r²SCAN gives Y2MgCu2 (Cmmm) a net magnetization of 0.0 μ_B/atom.
In experiments on LiFeO2 (cubic, Fm-3m), the density is 4.368 g/cm³ (single crystal). r²SCAN gives γ-LiFeO2 (I41/amd) a crystal density of 4.43 g/cm^3 and a cohesion energy of 4.89 eV atom⁻¹.
r²SCAN gives Te₂S (C2) a net magnetization of 0.0 μ_B/atom.
r2SCAN+rVV10 gives CsGeIBr₂ (P3₁) an E_form of -1.1 eV atom⁻¹.
r2SCAN+rVV10 gives NaLi3I4 (R-3m) a crystal density of 4.08 g/cm^3, an energy above the convex hull of competing phases of 6 meV/atom and a cohesion energy of 2.86 eV atom⁻¹.
Experimentally, NaScO2 (R-3m) has a volume of 11.77 Å³/atom (diffraction). r²SCAN predicts that O3-NaScO2 (R-3m) has an atomic volume of 12 A^3/atom.
r2SCAN+D4 gives 1T-silicon ditelluride an atomic volume of 28 A^3/atom.
at 0 K, r2SCAN+rVV10 predicts that RbH₂Br₂Cl (Imm2) has a maximum clamped Pockels coefficient r^S of 14.65 pm/V, a max. n³r^S of 66.3 pm/V and a best-direction ratio of clamped n³r to the dielectric constant along the field of 6.08 pm/V.